Simulation summary

compound & space group & experimental value & functional & result \\
\hline
monoclinic NiP2 & C2/c & formation enthalpy = -40 kcal/mol (298 K) & RPBE & E$_{f}$ -0.34 eV atom⁻¹ \\
D8m Cr$_{5}$Si$_{3}$ & - & - & B3LYP & site-resolved spin magnetic moment of Cr 3.19 μ_B; site-resolved spin magnetic moment of Si 0.03 μ_B \\
Heusler Ru$_{2}$MnGe & - & - & r²SCAN+D4 & volume per atom 13.2 Å³ per atom \\
Ni2SiO4 & Fd-3m & shear modulus = 106 GPa (spinel, single crystal, 298 K), C11 = 366 GPa (single crystal, 293 K, Brillouin spectroscopy), C12 = 155 GPa (single crystal, 293 K, Brillouin spectroscopy); Ni2SiO4 (olivine, Pnma): Poisson's ratio = 0.29 (single crystal, 298 K, Hill average of single-crystal constants, Brillouin scattering) & B3LYP & effective isotropic shear modulus μ 105 GPa; isotropic Young's modulus 270 GPa; Poisson's ratio of a randomly oriented polycrystal 0.285; C$_{11}$ 344 GPa; C$_{12}$ 142 GPa; C$_{13}$ 142 GPa \\
selenium dioxide & P4$_{2}$/mbc & a = 8.353, c = 5.051 Å (tetragonal) & HSE06 hybrid DFT & a 8.593 Å; c lattice constant 5.080 Å \\
Bi2 Fe4 O9 & Pbam & ordered moment = 3.73 μB (single crystal, for Fe, 15 K, single-crystal neutron diffraction) & r²SCANh & site-resolved spin magnetic moment of Fe 3.94 μ_B; site-resolved spin magnetic moment of O 0.19 μ_B \\
Au2 Er1 & I4/mmm & a = 3.662, c = 8.92 Å (diffraction) & SCAN & a 3.658 Å; c lattice constant 8.850 Å \\
Fe1 Ge1 H6 O6 & P1 & - & optB88-vdW & theoretical direct band gap 0.21 eV \\